We ran PBEsol+D3(BJ) on InCd2CuSe4 (Cm, #8) ((010)-plane biaxial strain: +2%) and found that its computed band gap is 0.00 eV. In the lab, unstrained InCd2CuSe4 (alloy, F-43m) shows a band gap of 1.05 eV.